First-principles data

Within HSE06 hybrid DFT, hexagonal Ta₂N (P-31m) is found to have a density of states within about 0.2 eV of the Fermi level of 0.259 states/eV per atom.

NpRh₂Si₂ (I4/mmm) was studied in HSE06 hybrid DFT, where its calculated band gap equals 0.0 eV.

Ba₂BiSbO₆ (R-3) (-1% biaxial strain in the (0001) plane) was studied in vdW-DF2, where its calculated smallest direct gap equals 2.393 eV.

N₃Br (Cmc2₁) (at 4 GPa) was studied in SOGGA11-X, where its calculated band gap equals 4.9 eV.

ordered CsHgBrI₁.₅Cl₀.₅ (Pm) (+0.8% uniaxial strain along [001]) was studied in DFT (PBEsol), where its energy relative to the unstrained cell equals 0.008 meV/atom and its uniaxial stress, positive in tension equals 0.035 GPa.

Within DFT-LDA, Ni₂CrS₄ (I-42m) (remark: doubtful: it includes the strain energy of another functional's geometry) is found to have a formation energy of -0.6 eV/atom.

Within DFT (PBEsol), Fe3C (P6322) is found to have a volume of 10 Å³/atom. In the lab, Fe3C (Pnma) shows a volume of 9.66 Å³/atom (40 K, diffraction).

Within r2SCAN meta-GGA, Co₂AuSn₄ (R-3m) (at 2.5 GPa) is found to have a volume of 19 Å³/atom.

RuCuPtAl (F-43m) was studied in PET-OMat-S (machine-learned potential), where its elastic constant C11 equals 144.9 GPa, its elastic constant C12 equals 198.8 GPa and its elastic constant C44 equals 42.78 GPa.

BaSnO₃ (R-3) (at 10 GPa) was studied in rigid-ion Morse (force field), where its volume equals 15 Å³/atom. Measurements on BaSnO3 (Pm-3m) at ambient pressure find a volume of 13.87 Å³/atom (diffraction).

wolframite-type MgMoO₄ was studied in AM05 (remark: doubtful: it includes the strain energy of another functional's geometry), where its formation energy equals -2.3 eV/atom. Experiment gives MgMoO4 (C2/m) a formation enthalpy of -335.5 kcal/mol, or -2.425 eV/atom (298 K).

Sr3Au2Fe2O5Se2 (I4/mmm) was studied in DFT (PBEsol), where its magnetic moment equals 0.6 μB/atom.

Within PET-MAD-S 1.6 (machine-learned potential), IrAsTe (Pca2₁) (-1.5% uniaxial strain along [010]) is found to have an energy relative to the unstrained cell of 3.210 meV/atom and a uniaxial stress, positive in tension of -3.497 GPa.

MgMn₄Se₂Te₃ (I-4m2) (spins alternating (110) planes) was studied in HSE06 hybrid DFT, where its calculated band gap equals 2.8 eV.

Sn₄Ge₂S₃Te₃ (P3m1) was studied in mBEEF (remark: doubtful: the gap is so narrow that the bands may be crossed or inverted), where its calculated band gap equals 0.1 eV.

Within HSE06+D3(BJ), α-As₂Te₃ (+4.5% shear strain between [001] and [010]) is found to have a calculated band gap of 0.6 eV. In experiments on unstrained As2Te3 (monoclinic, C2/m), the band gap is 1.0 eV (0 K).

Within DFT-LDA, TiNbN₂ (P4/mmm) (+1.6% biaxial strain in the (001) plane) (remark: doubtful) is found to have an energy relative to the unstrained cell of 11.48 meV/atom.

Within HSE06+D3, C2H6N10S2 (P-1) (+1% biaxial strain in the (001) plane) is found to have a lattice constant a of 5.492 Å, a lattice constant b of 5.882 Å, a lattice constant c of 7.106 Å, a density of 1.794 g/cm³, a mean distance to the nearest neighbour of 1.249 Å and a shortest distance from C to its first shell of neighbours of 1.327 Å.

Within MS-B86bl, URuB4 (Cmmm) (+2% uniaxial strain along [001]) is found to have a density of states within about 0.4 eV of the Fermi level of 0.926 states/eV per atom, an energy relative to the unstrained cell of 4.525 meV/atom and a uniaxial stress, positive in tension of 7.211 GPa.

Within optB86b-vdW, Ru₈Ge (I4/mmm) is found to have a density of states within about 0.2 eV of the Fermi level of 0.885 states/eV per atom.

Within HSE06 hybrid DFT, Mg2Hg3S4Se (Imm2) is found to have a volume of 25 Å³/atom.

Cr3Si-type Nb₃Al (-1% uniaxial strain along [001]) was studied in HSE06 hybrid DFT, where its volume equals 17 Å³/atom.

Sr2WAgO6 (C2/m) was studied in r2SCAN meta-GGA, where its shortest distance from Sr to its first shell of neighbours equals 2.451 Å and its longest distance from Sr to its first shell of neighbours equals 2.870 Å.

Within SCAN+rVV10, Zn₂Sc₂S₂Se₃ (P-3m1) (on the lattice of Zn2Al2S2Se3) is found to have a calculated band gap of 0.6 eV.

Co₃NiCu₂ (P4mm) was studied in EAM (force field), where its lowest optical phonon at the zone centre (negative if imaginary) equals 94.48 cm⁻¹.

C₆H₈Cl₂N₂Pd (P2/c) was studied in HSE06 hybrid DFT (remark: doubtful: it includes the strain energy of another functional's geometry), where its formation energy equals -0.3 eV/atom.

Within r2SCAN meta-GGA, SrTaO₃ (I4/mcm) (+1.5% uniaxial strain along [110], other dimensions held) is found to have a density of states within about 0.2 eV of the Fermi level of 0.244 states/eV per atom, an energy relative to the unstrained cell of 2.923 meV/atom and a uniaxial stress, positive in tension of 5.053 GPa.

Pb₇Se₃Te₄ (R-3m) (R-3m order with 14% unlike pairs) was studied in vdW-DF-C09 (remark: doubtful: it includes the strain energy of another functional's geometry), where its energy relative to the R3m order equals 0.361 meV/atom.

Nb5CrMn4 (P4/mmm) was studied in DFT (PBEsol), where its density of states within about 0.2 eV of the Fermi level equals 0.614 states/eV per atom, its spin polarisation near the Fermi level equals -9.64 % and its largest spin moment on one atom equals 0.272 μB.

Within DFT (PBEsol), InAl3P4 (Amm2) (on the lattice of GaAl3P4) is found to have a hole mass (harmonic mean over directions) of 0.308 m_e.

Pd6PTe2 (I4mm) was studied in r2SCAN meta-GGA, where its density equals 9.326 g/cm³, its mean distance to the nearest neighbour equals 2.629 Å, its lattice constant a equals 4.079 Å and its mean distance from the P site to its 12 nearest neighbours equals 2.765 Å.

Within DFT (PBEsol), NaFeCr₂O₈ (C2/m) is found to have a magnetic moment of 0.4 μB/atom.